Simulation summary

[r2SCAN] Co2NbSi2 (I4/mmm), +2.4% biaxial strain parallel to (100), zero out-of-plane strain: calculated band gap = 0.00 eV
[HSE06] Hf3TiCN3 (P4/mmm): calculated band gap = 0.00 eV
[HSE06] GaAl2N2As (Cm) (remark: doubtful): calculated band gap = 0.22 eV
[AM05] SrRuO3 (I4/mcm), +2% uniaxial strain along [001]: calculated band gap = 0.00 eV; vs measured: unstrained SrRuO3 (Pnma): band gap = 0 eV (a metal, no gap)
[HSEsol] aluminum antimonide (P6_3/mmc): calculated band gap = 0.00 eV; vs measured: AlSb (F-43m): band gap = 1.68 eV (27 K)
[HSE06] In3GaAs4 (P-4m2): calculated band gap = 0.51 eV; vs measured: In0.75Ga0.25As (alloy, F-43m): band gap = 0.57 eV (12 K, band-to-band photoluminescence peak)
[rev-vdW-DF2] CsPbSe3 (P-1): calculated band gap = 0.70 eV
[ωB97X] Cd4SnSiO8 (I-4): calculated band gap = 7.40 eV
[PBE0] In6PSb3As2 (C2): calculated band gap = 0.90 eV
[vdW-DF-cx] VRh2Ir (Ama2): calculated band gap = 0.00 eV
[TASK] CsK2Au3 (P4/mmm): calculated band gap = 1.61 eV
[DD-r2SCANH] MgOCl (C2/m): calculated band gap = 7.28 eV
[HSEsol] In4AlNSb4 (R3m): calculated band gap = 0.00 eV
[HSE06] MgTlAlSeTe3 (P1): calculated band gap = 1.31 eV
[r2SCAN] SrMgGa3 (I-4m2): calculated band gap = 0.00 eV
[evGW0@PBEsol] wurtzite zinc telluride (P6_3mc): calculated band gap = 2.34 eV; vs measured: ZnTe (P63mc): band gap = 2.3 eV (nanostructure, micro-photoluminescence of single nanowires at room temperature)
[HSE06] Ca3La2 (C2/m): calculated band gap = 0.00 eV
[LDA] Bi2OS2 (Ibam): calculated band gap = 1.35 eV; vs measured: Bi2OS2 (tetragonal layered, CeOBiS2 type, P4/nmm): band gap = 0.99 eV (powder, diffuse reflectance)
[HSE06] Pt4Si3Ge (Pm), -3% [001] uniaxial strain: calculated band gap = 0.00 eV
[HISS] InGa4P5 (R3m), -1% [0001] uniaxial strain: calculated band gap = 2.29 eV
[LAK] HfTe2 (P63mc), +2% biaxial strain in the (0001) plane, other dimensions held: calculated band gap = 0.17 eV
[HSE12] niobium carbide (P-62m): calculated band gap = 0.00 eV; vs measured: NbC (NaCl type, Fm-3m): band gap = 0 eV (a metal, no gap)
[HSE06] normal spinel magnesium aluminate, +0.8% [110] uniaxial strain: calculated band gap = 7.14 eV
[HSEsol] SrCaO2 (I41/amd): calculated band gap = 4.92 eV
[HSE12s] InAl2N2P (Cm): calculated band gap = 0.00 eV
[HSE06] spinel magnesium indium oxide (Fd-3m): calculated band gap = 3.56 eV
[HISS] CsAgSiF6 (P312): calculated band gap = 6.39 eV
[HSE06] cubic sodium antimonide, biaxial ε∥ = +1.5%, (001) plane: calculated band gap = 1.07 eV; vs measured: Na3Sb (hexagonal, P63/mmc): band gap = 1.1 eV (n-type photocathode)
[HSE06] Ga3AlSb2As2 (Pm): calculated band gap = 0.83 eV
[HSE06] Zr2CN (P3m1), cell parameters taken from Ti2CN: calculated band gap = 0.00 eV
[HSE06] Ba2LaNbO6 (I4/m): calculated band gap = 4.62 eV
[r2SCAN+D3(BJ)] Y2SeO5 (Aem2): calculated band gap = 3.56 eV